Calculated properties

Task: estimate the PBEsol result for wurtzite ZnO with 16.7% Be on the cation sublattice (zero external stress, random alloy modelled by one Zn<sub>40</sub>Be<sub>8</sub>O<sub>48</sub> SQS) (remark: not checked against measurements).
Answer: kt² 5.6 %

Task: estimate the optB88-vdW//rev-vdW-DF2 result for dissociation of adsorbed Ni(cyclo[CCHCHCHCH]) into Ni* and cyclo[CCHCHCHCH]* on Ni(111) (remark: this method puts whole depositions too far uphill).
Answer: Δ<sub>r</sub>E for separately adsorbed species 0.77 eV

Q: What does r²SCAN give for an O atom (bonded to 2 In and 2 Zn; 2.70 Å from the defect) at an O vacancy (charge 0; the missing O was bonded to 2 In and 1 Zn; nearest metals In at 1.4 Å, In at 2.1 Å, Zn at 2.2 Å, In at 3.2 Å and Zn at 3.3 Å) in amorphous In-Ga-Zn oxide (In:Ga:Zn = 5:1:3) (remark: such values missed their lab check; a learned potential made the glass)?
A: The nuclear quadrupole coupling constant C_Q of ¹⁷O is 3.28 MHz and the EFG asymmetry parameter η is 0.87.

Q: What does transition-state theory on r2SCAN+rVV10 give for the reaction HfCl4 → HfCl3* + Cl* at a full inhibitor layer of benzotriazole (bound by benzotriazole → C6H5N3*; 1.9 per nm²), less one molecule per cell, on clean (0001) surface of ruthenium (surface cell area 1.57 nm², p = 10 Pa) (remark: not checked against measurements; with estimated vibrations)?
A: The activation energy for reaction out of the adsorbed state from the Arrhenius equation at 250 °C is 0.12 eV, the log10 of the forward prefactor in s⁻¹ at 250 °C, with the adsorbed state as the initial state is 13.1, the log k (base 10, k in s⁻¹) for the surface reaction from the adsorbed state at 250 °C is 12.0, the log10 of the reverse rate constant in s⁻¹ at 250 °C is 12.2 and the log10 of the site-normalised forward rate (s⁻¹) at 250 °C, reverse step neglected is 4.1.

Task: estimate the LAK on r2SCAN geometries result for an O atom (bonded to 2 In, 1 Ga and 1 Zn; 3.81 Å from the defect) at an O vacancy holding one H (charge +1; as H on metal; the missing O was bonded to 1 In, 1 Ga and 2 Zn; nearest metals Ga at 1.8 Å, Zn at 2.0 Å, Zn at 2.4 Å, In at 2.6 Å and Zn at 3.5 Å) in In-Ga-Zn oxide (amorphous, 2:1:3 metal atomic ratio) (remark: such values missed their lab check; a learned potential made the glass).
Answer: nuclear quadrupole coupling constant C_Q of ¹⁷O -1.40 MHz

Q: What does optB88-vdW//rev-vdW-DF2 give for the reaction Ni(Me-amd)2* + H* → Ni(Me-amd)* + HMe-amd* on Ni/Si-terminated NiSi(111) (HMe-amd: N,N'-dimethylacetamidine, Me-amd: N,N'-dimethylacetamidinate) (remark: the same calculation in rev-vdW-DF2 missed its lab check)?
A: The activation energy E<sub>a</sub> (reference: reactants adsorbed separately) is 1.73 eV.

Q: What does rev-vdW-DF2 give for Ta<sub>3</sub>B<sub>4</sub> (tantalum boride) [Immm]?
A: The mean atomic volume is 10.3 Å3/atom.
When it is measured, the volume is 10.30 Å³/atom (diffraction).

Q: What does DD-RSH-CAM give for tungsten in an interstitial position in Ta<sub>3</sub>N<sub>5</sub> (tantalum nitride) [Cmcm] (remark: this charge state isn't settled)?
A: The d<sub>NN</sub>(W–N) at q = +6 is 1.97 Å, the d<sub>NN</sub>(W–N) at q = +4 is 2.14 Å and the d<sub>NN</sub>(W–N) at q = +2 is 2.17 Å.

Q: What does r2SCAN with half a core hole give for the O atom (of those within 4 Å) whose 1s level changes most at an O vacancy (charge +2) in amorphous ternary oxide containing indium and gallium in a mole ratio of 3 to 1 (remark: such values missed their lab check; a learned potential made the glass; some sites include a lasting rearrangement of the glass)?
A: The O K-edge XANES centroid over 528–548 eV, mean of the 4 sites coordinated to 3 In and 1 Ga, with 1 eV broadening and energies calibrated to the measured ZnO peak is 538.60 eV, the centroid of the O K-edge X-ray absorption spectrum between 528 and 548 eV, broadened by 1 eV, aligned to the experimental peak of ZnO and averaged over the 4 sites where O is coordinated by 4 In is 538.17 eV, the average defect-induced shift in the oxygen K-edge absorption onset over 16 sites, each referenced to the same atom without the defect is -0.09 eV, the O K-edge absorption onset shift relative to the same atom without the defect, minimum over 16 sites is -0.54 eV, the defect-induced shift of the O K-edge XAS onset for the same atom (highest of 16 sites) is 0.21 eV and the standard deviation (1σ) of the O K-edge absorption onset shift over 16 sites is 0.23 eV.

Q: What does HSE06 on r2SCAN+rVV10 geometries give for a free-standing (011) film of 5 cation layers cut from polar orthorhombic (Pca21) HfO2 (polar axis c, bare) (remark: not checked against measurements)?
A: The total energy of the corresponding bulk phase relative to the bulk m-phase (P21/c) is 72.4 meV per cation and the vacuum level of the positively polarized surface relative to the negatively polarized surface is -1.65 eV.

Q: What does ωB97M-V//ωB97X-D3(BJ) give for the gas-phase dissociative ionization e⁻ + AlCl2(dmae) → AlCl2⁺ + dmae + 2 e⁻ (dmae: 2-dimethylaminoethoxo) (remark: not checked against measurements)?
A: The thermochemical threshold at 0 K is 13.93 eV.

Q: What does PBE0-D3(BJ)//ωB97X-D3(BJ) give for the gas-phase dissociative ionization e⁻ + BHFCl → BFCl + H⁺ + 2 e⁻ (remark: not checked against measurements)?
A: The thermochemical threshold at 0 K is 17.98 eV.

Task: estimate the CCSD(T)//ωB97X-D3(BJ) result for the gas-phase ion-pair formation e⁻ + SeH(OiPr) → Se(OiPr)⁺ + H⁻ + e⁻ (remark: not checked against measurements).
Answer: thermochemical threshold at 0 K 10.64 eV

Q: What does rev-vdW-DF2//r2SCAN+rVV10 give for the reaction N-GaMe2* + NH3 → N-GaMe(NH2)* + CH4 (co-reactant's ligand exchange; following N-H* + GaMe3 → N-GaMe2* + CH4; the grafted Ga is bonded to one N and one NH2 of the surface) on GaN(10-10) fully covered by NH<sub>2</sub> on the top Ga sites and H on the top N sites, one per site (lateral cell area of 0.99 nm²) (remark: not checked against measurements)?
A: The adsorption energy prior to reaction, negative for binding is -0.42 eV, the ΔE<sub>rxn</sub> from the separated reactants to the separated products is -0.15 eV, the energy change from the separated reactants to the separated products, at the energetically preferred site found is -0.73 eV, the reaction energy to the adsorbed product state, referenced to the separated reactants, before desorption is -0.35 eV and the energy of desorption of the gaseous product is 0.20 eV.

Q: What does PBEsol + Boltzmann transport give for Y<sub>2</sub>Rh<sub>3</sub>Ge (yttrium rhodium germanide) [R-3m] (remark: the same calculation in r2SCAN missed its lab check)?
A: The electron-phonon resistivity at 673 K along [100] is 89.4 uOhm cm, the phonon-limited electrical resistivity along c at 673 K is 35.3 uOhm cm and the average electrical resistivity over crystal directions at 673 K, phonon scattering only is 59.1 uOhm cm.

Task: estimate the HSE06 on r2SCAN geometries result for an O atom (bonded to 4 In; to 3 In and 1 Zn without the defect; 3.45 Å from the defect) at interstitial H (charge -1; as a hydroxyl; nearest metals Zn at 2.5 Å, In at 2.6 Å, In at 2.8 Å, In at 2.9 Å and In at 2.9 Å) in amorphous ternary oxide containing indium and zinc in a mole ratio of 5 to 1 (remark: such values missed their lab check; a learned potential made the glass; it may ionize in a larger cell; metals trap two of the electrons, and in HSE06 such forms are almost never as stable as charge +1; includes a lasting rearrangement of the glass).
Answer: nuclear quadrupole coupling constant C_Q of ¹⁷O 2.33 MHz

Task: estimate the PBE0-D3(BJ)//ωB97X-D3(BJ) result for the gas-phase ligand exchange Al(C2H5)3 + Si2H6 → AlH(C2H5)2 + CH3CH2SiH2SiH3 (remark: not checked against measurements).
Answer: ΔH<sub>r</sub>(T = 298 K) -3.5 kJ/mol

Q: What does optB88-vdW//rev-vdW-DF2 give for dissociation of adsorbed CHCHCHCH into CHCHCHC* and H* on Si-terminated t-MoSi<sub>2</sub>(112) (tetragonal) (remark: not checked against measurements)?
A: The Δ<sub>r</sub>E for separately adsorbed species is -0.36 eV.

Task: estimate the PBEsol result for an hcp Ru(0001) – FeB-type HfSi(010) heterointerface (listed bottom to top, common cell with 12:2 surface unit cells, peak strain 1.7%, successive crystals' close-packed directions rotated 1°) (remark: the same calculation in r2SCAN missed its lab check; an idealized interface).
Answer: work of adhesion between the lower Ru and the upper HfSi 4.06 J m-2

Task: estimate the HSE06-D3(BJ)//r2SCAN+rVV10 result for the reaction [CHO2]* + MoCl5 → Cl* + [CHO2]MoCl4* at a full inhibitor layer of HCOOH (bound by HCOOH + OH* → CHO2* + H2O; 4.5 per nm²), less one molecule per cell, on amorphous Al<sub>2</sub>O<sub>3</sub> film surface with an areal OH density of 7.2/nm² (slab cell with a surface area of 1.11 nm²) (remark: not checked against measurements; one patch of a glass that a learned potential made; the slab has a lower form).
Answer: transition-state energy relative to the separated reactants -0.03 eV and activation barrier from the adsorbed state 1.56 eV

Q: What does HSE06 ΔSCF on r2SCAN+rVV10 geometries give for a surface Zn atom (bonded to 3 O, and to N of the adsorbate; 1.4 Å below the adsorbate-free surface's top heavy atom) beside intact adsorbed Ta(NMe2)5 on bare a-InGaZnO<sub>4</sub> surface (adsorbate coverage of 0.86 per nm²) (remark: its lab check passed, but had no case like this; one small patch, and a learned potential made the glass; partly dissociated, with a bond stretched by over 18%; its calibration, in a metal, may not carry over; at best metastable, as a reacted form is lower; a bond of the surface opens)?
A: The E<sub>B</sub>(Zn 2p3/2) (adsorbate-free surface E<sub>vac</sub> = 0, calibrated to one experimental line) is 1026.98 eV.

Task: estimate the PBEsol result for the band of the symmetric N-H stretch of weakly hydrogen-bonded NH2 bonded to Al and Hf (one mode per cell) at the reacting site after the step N-H* + Hf(NEtMe)4 → N-Hf(NEtMe)3* + HNEtMe on AlN(10-10) with NH<sub>2</sub> and H coadsorbed one per site on all first-layer Al and N atoms respectively (A<sub>cell</sub> = 0.9 nm²) (remark: not checked against measurements; the product may have lower forms).
Answer: IR intensity per cell with the field normal to the surface 0.7 km/mol

Task: estimate the r2SCAN+rVV10 result for the band of the bend of OH bonded to Si (the highest in wavenumber of 4 such; one mode per cell) on amorphous SiO<sub>2</sub> surface model (OH coverage = 4.1 nm⁻²) (A<sub>cell</sub> = 1.5 nm²) (remark: not checked against measurements; one small patch, and a learned potential made the glass).
Answer: IR intensity per cell with the field normal to the surface 30 km/mol

Task: estimate the r2SCAN+rVV10 result for antipolar orthorhombic (Pbca) ZrO2 with Dy on 18.8% of the cation sites and compensating vacancies on 4.69% of the O sites (stress-free, one quasi-random Zr26Dy6O61 cell) (remark: not checked against measurements; the polar phase is strongly distorted; a more distorted form of the stress-free polar phase is lower; the antipolar phase is strongly distorted; a more distorted form of the stress-free antipolar phase is lower).
Answer: ΔE relative to the polar Pca2_1 phase -11.7 meV per formula unit